With r²SCAN, we obtain for ordered MgInBr0.5Cl2.5 (space group I4/mmm, tetragonal) an average high-frequency dielectric constant of 3.901, a n∞ (orientational average) of 1.975 and a birefringence (ne − no) of -0.039.
With HISS, we obtain for W5Mo4 (space group I4/mmm, tetragonal) (-1% equibiaxial strain in (100)) a cell volume per atom of 15.3 Å3/atom.
Calculations on ordered RbSi0.5Ge0.5H3 (space group Pm, monoclinic) with PBEsol yield a formation energy per atom of -0.15 eV atom⁻¹.
With r²SCAN, we obtain for MgZrRu4 (space group F-43m, cubic) (+2% equibiaxial strain in (001)) a DOS within ~0.2 eV of EF of 1.055 states/eV per atom, an E(ε) − E(0) of 5.141 meV atom⁻¹ and an average in-plane normal stress (+ tensile, − compressive) of 2.709 GPa.
Calculations on Sc3NiAl5 (space group P-62m, hexagonal) with SevenNet-0 (machine-learned potential) (remark: without LO-TO splitting) yield an ω_max(Γ) of 349 cm-1.
Calculations on cesium hexafluorobromate(V) (CsBrF6) (space group R-3m, rhombohedral) with PBEsol yield a cell volume per atom of 18.5 Å3/atom. As measured, CsBrF6 (R-3) has a volume of 17.48 Å³/atom (diffraction).
Calculations on HfNiCuIn (space group F-43m, cubic) (-1% equibiaxial strain in (001)) with PBEsol yield a cell volume per atom of 15.2 Å3/atom.
Calculations on TaV (space group P4/mmm, tetragonal) (SL with (m, n) = (3, 3)) with r²SCAN yield a ρ × λ parallel to the c axis of 9.410 10⁻¹⁶ Ω m².
With HSE06, we obtain for Sc2FeCuCo4C2 (space group I4/mmm, tetragonal) a DOS within ~0.2 eV of EF of 0.381 states/eV per atom.
With SCAN, we obtain for BaFe2Se4 (space group I4/m, tetragonal) (remark: not the ground state) a DOS within ~0.2 eV of EF of 0.413 states/eV per atom, a spin polarization near the Fermi level of 96.75 % and a largest atomic spin magnetic moment of 2.828 μ_B. When it is measured, the ordered moment is 2.09 μB (for Fe, 2 K, neutron powder diffraction).
Calculations on Ca2ZnNi2 (space group Immm, orthorhombic) (with the lattice vectors of Ca2MgNi2) with r²SCAN (remark: without LO-TO splitting) yield an ω_max(Γ) of 234 cm-1.
With PBEsol, we obtain for Lu2HfO5 (space group Cmcm, orthorhombic) a computed electronic band gap of 3.96 eV.
With revTPSS, we obtain for ordered Sr0.5Ca0.5NiC (space group Fmmm, orthorhombic) (remark: doubtful: it includes the strain energy of another functional's geometry) a formation energy per atom of 0.12 eV atom⁻¹.
With PBEsol, we obtain for TaNb3CN3 (space group P4mm) a cell volume per atom of 10.6 Å3/atom.
Calculations on rock-salt cadmium(II) selenide (at 1 GPa) with LDA yield a cell volume per atom of 21.2 Å3/atom. When CdSe (P63mc) at ambient pressure is measured, the volume is 28.05 Å³/atom (diffraction).
Calculations on V2RhGa (space group P4/mmm, tetragonal) with PBEsol yield a formation energy per atom of -0.35 eV atom⁻¹.
With LDA, we obtain for CuGeBiTe (space group R3m, rhombohedral) a DOS within ~0.2 eV of EF of 0.185 states/eV per atom, an average electron speed at the Fermi level of 5.560 10⁵ m/s, a shear modulus (VRH average) of 20.66 GPa, a VRH-averaged elastic modulus E of 55.24 GPa, an elastic stiffness c11 of 89.96 GPa and an elastic stiffness c12 of 49.52 GPa.
Calculations on ordered PtTe0.5S1.5 (space group P-3m1, trigonal) with rVV10 yield a bulk elastic modulus of 48 GPa.
Calculations on ordered LuIn0.5Ga0.5N2 (space group Amm2, orthorhombic) with PET-MAD-S 1.6+D3(BJ) (machine-learned potential) yield a bulk elastic modulus of 141 GPa.
With r²SCAN, we obtain for Rb2K2OBr2 (space group I4/mmm, tetragonal) a cell volume per atom of 33.2 Å3/atom.
Calculations on TiMo3 (space group Fm-3m) with HSE06 (remark: doubtful: it includes the strain energy of another functional's geometry) yield an energy per atom referenced to the Immm structure of 49.58 meV atom⁻¹.
Calculations on Ca2ScTaO6 (space group P4/mmm, tetragonal) with PBEsol yield a minimum optical phonon frequency ω_min at the Γ point (imaginary modes negative) of -222.6 cm-1, an average high-frequency dielectric constant of 4.833, a n∞ (orientational average) of 2.199 and a birefringence (ne − no) of 0.007.
Calculations on Ti2Pb (space group P6_3/mmc, hexagonal) with PET-OMat-S (machine-learned potential) yield an elastic stiffness c44 of 39.75 GPa, a ν_VRH of 0.315, a polycrystalline longitudinal elastic wave velocity vl of 4.246 km/s, a shear sound speed (polycrystalline) of 2.206 km/s and a θD from elastic constants of 273.9 K.
Calculations on ordered Mg0.2Hg0.8Te (space group R3m, rhombohedral) (with the lattice vectors of CdHg4Te5) with HISS yield a computed electronic band gap of 0.60 eV.
Calculations on Pd2SiGe2 (space group Cm, monoclinic) with r²SCAN yield a computed electronic band gap of 0.00 eV.
With r2SCAN+D3(BJ), we obtain for InSbS3 (space group Cmc2_1, orthorhombic) a formation energy per atom of -0.56 eV atom⁻¹.
With MACE-MPA-0 (machine-learned potential), we obtain for ordered Fe2Pt2Al0.5Ga0.5 (space group P2/m, monoclinic) a shear sound speed (polycrystalline) of 2.114 km/s and a θD from elastic constants of 293.5 K.
With HISS, we obtain for SrMgZnGa2 (space group I-4m2, tetragonal) (at 4 GPa) a computed electronic band gap of 0.00 eV.
Calculations on Sc2Te (space group P4/nmm) with WC+SOC yield a DOS within ~0.2 eV of EF of 0.974 states/eV per atom.
Calculations on stannite-type Cu2ZnSiTe4 (+2.4% equibiaxial strain in (100)) with r²SCAN yield a computed minimum direct band gap of 0.450 eV. In the lab, unstrained Cu2ZnSiTe4 (tetragonal, I-42m) shows a band gap of 1.47 eV.
With PBEsol+DMFT, we obtain for MnSiO3 (space group R-3) (+1.6% biaxial strain in the (0001) plane) a maximum dynamically screened moment of a d shell in the paramagnetic state of 4.852 μ_B and a maximum instantaneous local moment of a d shell of 4.867 μ_B.
With rVV10, we obtain for ScHBrI (space group R3m, rhombohedral) a cell volume per atom of 21.9 Å3/atom.